## lithium thioantimonite (Li3SbS3) (space group R-3), substitutional Si on the Sb site, 1 in 4
HSE06 results
calculated widest gap near the Fermi level: 1.789 eV
calculated gap between filled and empty levels: 1.789 eV
net spin moment of the cell: 1 μB
largest spin moment on one atom: 0.263 μB

## ordered Cd0.75Zn0.25O (space group Cmmm), neutral O vacancy (next to 4 Cd and 2 Zn), 32-atom cell
r2SCAN0 results
calculated widest gap near the Fermi level: 1.755 eV
calculated gap between filled and empty levels: 1.755 eV
lab value: undoped Cd0.75Zn0.25O (alloy, Fm-3m): optical gap = 2.8 eV

## YTlSeTe (space group R3m), substitutional Zr on the Y site, 1 in 7
MS0 results
calculated widest gap near the Fermi level: 0.516 eV
calculated gap between filled and empty levels: 0.193 eV

## BaSc2HfO6 (space group Pmc2_1), substitutional F on the O site (site 3 of 4), 8.33% F
vdW-DF3-opt2 results
calculated widest gap near the Fermi level: 3.704 eV
calculated gap between filled and empty levels: 0.000 eV

## K2HgSnSe4 (space group I-42m), neutral Hg vacancy, 32-atom cell
HISS results
calculated widest gap near the Fermi level: 1.567 eV
calculated gap between filled and empty levels: 0.906 eV
net spin moment of the cell: 2 μB
largest spin moment on one atom: 0.350 μB
lab value: undoped K2HgSnSe4 (tetragonal): band gap = 2.01 eV

## Cs3RhF6 (space group R-3), substitutional K on the Cs site (site 1 of 2), 1 in 9
M05-2X results
calculated widest gap near the Fermi level: 8.995 eV
calculated gap between filled and empty levels: 8.995 eV

## PdGeSe3 (space group C2/m), substitutional I on the Se site (site 1 of 3), 1 in 18
HSE06 results
calculated widest gap near the Fermi level: 1.503 eV
calculated gap between filled and empty levels: 0.000 eV

## ilmenite-type lithium niobate (space group R-3), substitutional B on the Li site, 25% B
HSE06 results
remark: doubtful: the cells may differ in a second way, such as a distortion that only some of them made, so their differences needn't come from the stated change
calculated widest gap near the Fermi level: 2.656 eV
calculated gap between filled and empty levels: 1.983 eV
lab value: undoped LiNbO3 (R3c): band gap = 3.95 eV (optical absorption)

## stannite copper cadmium tin selenide (space group I-42m), substitutional O on the Se site, 1 in 16
HISS+SOC results
calculated widest gap near the Fermi level: 0.778 eV
calculated gap between filled and empty levels: 0.778 eV
lab value: undoped Cu2CdSnSe4 (stannite, I-42m): band gap = 0.9 eV (298 K)

## ilmenite-type ZnSiO3 (space group R-3), Sn substituting for Si, 12.5% Sn
HSE06 results
calculated widest gap near the Fermi level: 5.330 eV
calculated gap between filled and empty levels: 5.330 eV

## CaPb2SnTe4 (space group P2/m), substitutional In on the Sn site, 1 in 4
HSE06 results
calculated widest gap near the Fermi level: 0.297 eV
calculated gap between filled and empty levels: 0.000 eV

## Ga3AlN4 (space group Fmm2)
r2SCAN+D3(BJ) results
calculated widest gap near the Fermi level: 2.848 eV
calculated gap between filled and empty levels: 2.848 eV
lab value: Al0.25Ga0.75N (alloy): optical gap = 4.2 eV (film, nanostructure, 10 K, approximate absorption edge, waveguide layer in GaN quantum dot heterostructure, photoluminescence excitation)

## H2MnPO5 (space group C2/c)
PBEsol results
remark: not the ground state
calculated widest gap near the Fermi level: 0.718 eV
calculated gap between filled and empty levels: 0.718 eV

## calcium orthogermanate (Ca2GeO4) (space group Fddd), substitutional Sb on the Ge site, 1 in 6
r2SCAN results
calculated widest gap near the Fermi level: 2.792 eV
calculated gap between filled and empty levels: 0.442 eV

## trigonal selenium, substitutional Mg, 5.56% Mg
rVV10 results
calculated widest gap near the Fermi level: 0.295 eV
calculated gap between filled and empty levels: 0.295 eV
lab value: undoped Se (grey (trigonal), P3121): band gap = 1.8 eV

## Pb2HgS2I2 (space group C2/m), neutral Pb-on-Hg antisite defect, 35-atom cell
HSE06 results
calculated widest gap near the Fermi level: 2.548 eV
calculated gap between filled and empty levels: 2.548 eV